First-principles data

HSE06 predicts that Ba$_{2}$YAu$_{5}$S$_{6}$ [C2/m, monoclinic] has a calculated band gap of 1.42 eV.
PET-MAD-S 1.6 (machine-learned potential) predicts that Cd$_{4}$HgSeTe$_{4}$ [I$\bar{4}$, tetragonal] (+2.4% strain applied along the [110] axis) (remark: without LO-TO splitting) has a top optical phonon of 164 cm⁻¹.
HSE06 gives In$_{2}$Au$_{4}$SbBi [Fmmm, orthorhombic] (remark: doubtful) a density of states within about 0.2 eV of the Fermi level of 0.330 states/eV per atom.
PET-MAD-S 1.6 (machine-learned potential) gives Fr$_{2}$KIBr$_{2}$ [C2/m, monoclinic] an energy of formation of -1.92 eV per atom.
r²SCAN gives Ba$_{3}$HfZr$_{2}$O$_{9}$ [P$\bar{3}$m1, trigonal] a volume of 14.8 Å³ per atom.
r²SCAN50+SOC gives Hf$_{2}$PtS$_{6}$ [P$\bar{3}$m1, trigonal] (-1% strain applied along the [11$\bar{2}$0] axis) a calculated smallest direct gap of 4.655 eV.
optB88-vdW gives Sn$_{3}$GeSi$_{2}$ [Imm2, orthorhombic] an energy of formation of 0.14 eV per atom.
r²SCAN+D3(BJ) gives SrZrO$_{3}$ (SZO) [R$\bar{3}$c, rhombohedral] a volume of 13.8 Å³ per atom. In the lab, SrZrO3 (Pnma) shows a volume of 13.79 Å³/atom (diffraction).
r²SCAN predicts that Mg2NbPd3 [P4/mmm] has a lattice constant a of 2.943 Å, a lattice constant c of 10.90 Å, a density of 8.101 g/cm³, a mean distance to the nearest neighbour of 2.746 Å, a shortest distance from Mg to its first shell of neighbours of 2.725 Å and a longest distance from Mg to its first shell of neighbours of 2.943 Å.
PBEsol+DMFT predicts that Pd$_{7}$Ag [Fm$\bar{3}$m, cubic] has a largest lasting moment of a d shell in the paramagnet of 0.128 μB, a largest instantaneous moment of a d shell of 0.722 μB and a mass enhancement of the quasiparticles of 1.257.
LDA predicts that CaAuCu [Imm2, orthorhombic] has a density of states within about 0.2 eV of the Fermi level of 0.355 states/eV per atom.
HSE12 gives ScPtPdIn [F$\bar{4}$3m, cubic] a density of states within about 0.2 eV of the Fermi level of 0.345 states/eV per atom and a mean Fermi velocity of 9.222 10⁵ m/s.
PBEsol gives B$_{2}$AsSb [P$\bar{4}$m2, tetragonal] (-2.25% strain applied along the [001] axis) a volume of 15.5 Å³ per atom.
r²SCAN predicts that ZrPtPdZn [Imm2, orthorhombic] has a density of 11.60 g/cm³, a mean distance to the nearest neighbour of 2.771 Å, a lattice constant a of 4.525 Å, a lattice constant b of 4.527 Å, a lattice constant c of 6.402 Å and a mean distance from the Pd site to its 8 nearest neighbours of 2.772 Å.
HISS gives AuSiP$_{2}$ [P$\bar{4}$m2, tetragonal] a density of states within about 0.2 eV of the Fermi level of 0.331 states/eV per atom and a mean Fermi velocity of 4.974 10⁵ m/s.
r²SCAN+D3(BJ)-ATM gives Rb$_{4}$RuO$_{4}$ [C2/m, monoclinic] a net moment of 0.22 μB per atom.
BLYP+D3 predicts that hexagonal mercury(II) oxide has a lowest optical phonon at the zone centre (negative if imaginary) of 44.82 cm⁻¹.
PBEsol predicts that tetragonal PTO [P4mm, tetragonal] (+0.75% shear, axes [001] and [100]) (remark: doubtful: two programs disagree under PBEsol) has a static permittivity of 61.9. In the lab, unstrained PbTiO3 (perovskite, P4mm) shows a static permittivity of 200 (approximate value).
rVV10 gives Re$_{2}$S$_{2}$SeTe [P3m1, trigonal] an energy of formation of -0.05 eV per atom.
r²SCAN gives NiInCu$_{2}$ [I$\bar{4}$m2, tetragonal] a resistivity times mean free path, ρλ (in the basal plane) of 7.769 10⁻¹⁶ Ω m² and a resistivity times mean free path, ρλ (along c) of 6.948 10⁻¹⁶ Ω m².
SCAN predicts that Cs2HgSiSe4 [I-4] has a calculated band gap of 1.87 eV.
r²SCAN+D3(BJ) gives HfTiTe$_{4}$ [P2/m, monoclinic] (under an applied pressure of 1.5 GPa) a volume of 27.6 Å³ per atom.
PET-OMat-S (machine-learned potential) gives Ga$_{2}$Al$_{2}$PSb$_{3}$ [Cm, monoclinic] (remark: without LO-TO splitting) a top optical phonon of 341 cm⁻¹.
r²SCAN+rVV10 predicts that CsRbAuSb [P2$_{1}$/m, monoclinic] has a hole mass (harmonic mean over directions) of 1.346 m_e.
WC gives GaAlB$_{2}$N$_{4}$ [Cm, monoclinic] (remark: doubtful: it includes the strain energy of another functional's geometry) an energy of formation of -0.79 eV per atom.
r²SCAN gives Cu$_{2}$InGaSe$_{3}$S [Cm, monoclinic] (remark: doubtful: the gap is so narrow that the bands may be inverted) a mean electron mass of 0.06 electron masses.
PBEsol predicts that Ni$_{3}$Sn [I4/mmm, tetragonal] has a volume of 12.4 Å³ per atom. As measured, Ni3Sn (Fm-3m) has a volume of 13.37 Å³/atom (diffraction).
r²SCAN gives Ta8AlGaGe2 [P422] a volume of 16.8 Å³ per atom.
PBEsol predicts that LiNbOsGe [F$\bar{4}$3m, cubic] has a volume of 14.1 Å³ per atom.
r²SCAN gives Cs$_{2}$CaI$_{4}$ [I4/mmm, tetragonal] (under biaxial strain of +0.8% in the (001) plane) a volume of 52.4 Å³ per atom.
r²SCAN predicts that Nb8Ta3W [C2/m] has a density of states within about 0.4 eV of the Fermi level of 1.250 states/eV per atom, a highest zone-centre vibration of the computed cell of 205.1 cm⁻¹ and an energy of mixing from Nb2W and Nb2Ta in the I4/mmm structure of 5.269 meV/atom.
r²SCAN predicts that Mg$_{2}$ZnC$_{3}$N$_{6}$ [C2/m, monoclinic] (under an applied pressure of 8 GPa) has a static permittivity of 9.1.